tetragonal Li4SrN2 (I41/amd)
functional: r²SCAN+rVV10
highest Γ-point phonon frequency without LO–TO splitting: 731 cm⁻¹
strongest IR peak wavenumber: 346 cm⁻¹
relative contribution of the strongest band to the total infrared intensity: 23 %
I_IR of the most intense line: 1000 km/mol per formula unit
volume-normalized sum of all IR mode intensities: 44.77 km/mol per Å³

ScIrSb (Pnma)
functional: r²SCAN, from the optical spectrum
plasma frequency ω_p of the free electrons: 3.55 eV

cubic LiNiAlSi (F-43m)
functional: r2SCAN
E_f: -0.37 eV/atom

orthorhombic KZnScTe3 (Cmcm)
functional: r2SCAN
remark: without LO-TO splitting
maximum zone-center phonon frequency (no LO-TO splitting): 236 cm⁻¹

tetragonal NaLiMg2As2 (P4/nmm)
functional: r²SCAN+rVV10
density: 2.98 g/cm^3
atomization energy per atom: 2.91 eV/atom

orthorhombic LiSn (Pmma)
functional: r2SCAN
volume per atom: 20.6 A^3/atom
observed: LiSn (P2/m): volume = 20.53 Å³/atom (diffraction)

Fr2NaAsI6 (Fm-3m)
functional: r²SCAN+rVV10
remark: without LO-TO splitting
maximum zone-center phonon frequency (no LO-TO splitting): 168 cm⁻¹

monoclinic CsScIn4Te8 (C2/m)
functional: r²SCAN+rVV10
magnetic moment: 0.00 μ_B/atom

trigonal GaSi6SCl (P3m1)
functional: vdW-DF-cx
volume per atom: 21.9 A^3/atom

hexagonal SrZnSi (P63/mmc)
functional: PBEsol
intrinsic (phonon-limited) resistivity along the easy transport direction at 300 K: 42.73 μΩ cm
maximum-to-minimum directional resistivity ratio: 3.99
resistivity due to phonon scattering at 77 K, calculated with Ziman's formula: 8.33 μΩ cm
temperature coefficient of the phonon-limited resistivity at 300 K: 0.37 % per K
Drude relaxation time at 300 K: 18.0 fs
Drude plasma frequency ω_p from PBEsol: 2.19 eV

rhombohedral InSiTe3 (R-3)
functional: r²SCAN+rVV10
magnetic moment: 0.00 μ_B/atom

cubic LaRhH3 (Pm-3m)
functional: PBE
magnetic moment: 0.00 μ_B/atom